Calculated properties

## C1 P1 Ti1 W1 (space group R3m), under biaxial strain of +2.4% in the (10-10) plane
PBE results
density of states N(E) averaged over approximately E_F ± 0.2 eV: 0.551 states/eV per atom
average Fermi velocity: 3.754 10⁵ m/s

## O6 Sn1 Ti2 (space group C222)
PBEsol0 results
calculated smallest direct gap: 5.800 eV

## Hf1 Mn2 O6 Ti1 (space group R3), (0001) biaxial strain, ε_∥ = +1%, ε_⊥ = 0
LDA results
calculated band gap E_g: 0.75 eV

## cesium manganese iodide (space group P63/mmc), +3.6% shear deformation between [1-100] and [0001]
MACE-MPA-0 (machine-learned potential) results
energy relative to the unstrained structure: 0.298 meV/atom
tangential stress: 0.072 GPa

## Bi1 S4 V1 (space group P-6m2), AFM, alternating (10-10) planes
PBE results
net spin moment: 0.00 Bohr magnetons per atom

## AlB2-type titanium diboride, under biaxial strain of -1% in the (11-20) plane
r2SCAN results
density of states N(E) averaged over approximately E_F ± 0.2 eV: 0.121 states/eV per atom
energy relative to the unstrained structure: 3.741 meV/atom
⟨σ_∥⟩ (tension positive): -6.823 GPa

## tungsten trioxide (space group Pm-3m), under uniaxial strain of +2% in the [001] direction, other dimensions fixed
HSE06@PBE results
calculated smallest direct gap: 3.097 eV
experimental value: unstrained WO3 (P21/c): smallest direct gap 3.5 eV (direct optical gap, photoelectrochemical)

## Fe3 Ga1 (space group I4/mmm)
LDA results
remark: not the ground state
volume per atom: 10.7 Å^3/atom
experimental value: Fe3 Ga1 (Pm-3m): volume 12.67 Å³/atom (diffraction)

## Ge1 Mg2 O6 Si1 (space group R3)
PBE results
length of lattice vector a: 4.977 Å
unit-cell parameter c: 13.20 Å
calculated density: 4.315 g/cm^3
mean nearest-neighbour distance: 1.869 Å

## mercury telluride (space group P63/mmc)
PBE results
average Fermi velocity: 3.676 10⁵ m/s

## Si4 Ti1 W1 (space group Amm2), under biaxial strain of -1.2% in the (001) plane
PET-OMat-S (machine-learned potential) results
volume per atom: 14.0 Å^3/atom

## La1 Mg1 Tl1 (space group P-62m)
PBEsol results
remark: doubtful
density of states N(E) averaged over approximately E_F ± 0.2 eV: 0.263 states/eV per atom